DFT results

BeCd2ZnSe4 (R3m) by r2SCAN => minimum optical phonon frequency ω_min at the Γ point (imaginary modes negative) 27.09 cm-1, mean clamped-ion dielectric constant 6.300, polarization-averaged long-wavelength refractive index 2.510
Cs3Rb3Zn2HgTe3 (Imm2, orthorhombic) by PET-OMat-S (machine-learned potential) => ΔHf -0.63 eV atom⁻¹
Sc3ZrSn2 (P-4m2, tetragonal) by LDA => ΔHf -0.63 eV atom⁻¹
WRuIrCo (Pmmm, orthorhombic) by HSE06 => B0 352 GPa
MnAlSn (I4mm) by r2SCAN (remark: doubtful) => directionally averaged hole effective mass (harmonic mean) 1.688 m0
nickel monoboride (NiB) (P63/mmc, hexagonal) by revTPSS => density of electronic states g(E) within roughly 0.2 eV on either side of the Fermi level 0.553 states/eV per atom, Fermi velocity averaged over the Fermi surface 3.929 10⁵ m/s
BaRh2As (R-3m, rhombohedral) by optB88-vdW => volume per atom 22.4 A^3/atom
Si7C (P-4m2, tetragonal), ε_biax = -2.4% in the (110) plane by mBEEF => density of electronic states g(E) within roughly 0.2 eV on either side of the Fermi level 0.025 states/eV per atom, E_strained − E_unstrained 14.45 meV/atom, direction-averaged in-plane stress σip (positive for tension) -5.701 GPa
CaCd3O4 (Pmmm, orthorhombic) by HSE06 => minimum optical phonon frequency ω_min at the Γ point (imaginary modes negative) 100.8 cm-1
Cs2PbCl2At2 (I4/mmm, tetragonal) by LDA+SOC (remark: doubtful) => directionally averaged hole effective mass (harmonic mean) 1.068 m0
Hf3CP2 (Immm, orthorhombic) by r2SCAN => density of electronic states g(E) within roughly 0.2 eV on either side of the Fermi level 0.330 states/eV per atom
Ga4TeSeS2 (Cm) by rVV10 => volume per atom 26.0 A^3/atom
Zr2Rh3Si (R-3m, rhombohedral) by LDA (remark: doubtful: it includes the strain energy of another functional's geometry) => ΔHf -0.92 eV atom⁻¹
half-Heusler TiIrSb by PBEsol => minimum optical phonon frequency ω_min at the Γ point (imaginary modes negative) 194.7 cm-1, mean clamped-ion dielectric constant 17.86, average lattice thermal conductivity at 300 K 21.82 W/m·K, average lattice thermal conductivity of the isotopically pure crystal at 300 K 22.20 W/m·K, polarization-averaged long-wavelength refractive index 4.226, birefringence (ne − no) 0.000
CdBe7S5Se3 (P3m1, trigonal), ε_biax = +0.5% in the (0001) plane by DD-r2SCANH => computed smallest direct gap 3.602 eV
selenium(IV) oxide (SeO2) (Pmc21, orthorhombic) by HSE06+D3 => first-shell O bond distance (max.) 1.791 Å
Zr4RuCu (Cmmm), +0.5% biaxial strain in the (100) plane by HSE06 => density of electronic states g(E) within roughly 0.2 eV on either side of the Fermi level 0.509 states/eV per atom, E_strained − E_unstrained 0.612 meV/atom, direction-averaged in-plane stress σip (positive for tension) 1.049 GPa
Ta2NiAl3 (P63/mmc, hexagonal) by PBEsol => B0 180 GPa
ordered Mo0.5W1.5Ta (P4/mmm, tetragonal) by PET-MAD-S 1.6 (machine-learned potential) => volume per atom 16.5 A^3/atom
ordered BaZr0.5Ti0.5O3 (C2/m, monoclinic), with the lattice vectors of Sr2ZrTiO6 by SCAN+rVV10 => computed band gap 3.00 eV [expt.: unstrained BaZr0.5Ti0.5O3 (alloy, Pm-3m): band gap = 3.3 eV (diffuse reflectance)]
Zn6In2N (Fm-3m, cubic) by PBEsol (remark: without LO-TO splitting) => highest phonon wavenumber at q = 0 (without LO–TO splitting) 233 cm-1
2H-tantalum(IV) sulfide by r2SCAN+D3(BJ) (remark: without LO-TO splitting) => highest phonon wavenumber at q = 0 (without LO–TO splitting) 407 cm-1 [expt.: highest zone-centre phonon = 404 cm⁻¹ (2H, single crystal, 300 K, Raman spectroscopy)]
Ta2W2Mo (I4mm, tetragonal) by EAM (force field) => Hill-averaged shear modulus GH 106.8 GPa, aggregate Young's modulus Y (VRH) 279.7 GPa, c11 364.3 GPa, c12 182.5 GPa, c13 182.0 GPa, c33 371.9 GPa
ScInBiO2 (I4mm, tetragonal), ε_biax = +1.2% in the (001) plane by LDA => density of electronic states g(E) within roughly 0.2 eV on either side of the Fermi level 0.240 states/eV per atom
Co2NiAl (P4/mmm, tetragonal), at 3 GPa by PBEsol+DMFT => largest local d moment surviving at long times in the paramagnet 0.799 μB, max. instantaneous d moment 1.567 μB, quasiparticle mass renormalisation 2.214
MgRhN (P4/mmm, tetragonal) by r2SCAN+D3(BJ)-ATM => volume per atom 12.1 A^3/atom
ordered Mg0.6Zn0.4O (C2/m, monoclinic) by r2SCAN => effective mass of electrons 0.31 m0
ordered AlP0.5As0.5 (P3m1, trigonal), ε_biax = +1.2% in the (0001) plane by r2SCANh => computed band gap 2.54 eV
NbCu2 (I4/mmm, tetragonal) by SevenNet-0 (machine-learned potential) => volume per atom 14.1 A^3/atom
VNb2W3 (P4/mmm, tetragonal) by PBEsol => minimum optical phonon frequency ω_min at the Γ point (imaginary modes negative) 72.03 cm-1
VPtS3Te (P3m1, trigonal), with the lattice vectors of SnPtS3Te by rVV10 => density of electronic states g(E) within roughly 0.2 eV on either side of the Fermi level 0.458 states/eV per atom, DOS spin polarization near EF 82.02 %, maximum local spin moment 1.352 μB
HfPdCuSi2 (I-4m2) by r2SCAN (remark: without LO-TO splitting) => highest phonon wavenumber at q = 0 (without LO–TO splitting) 545 cm-1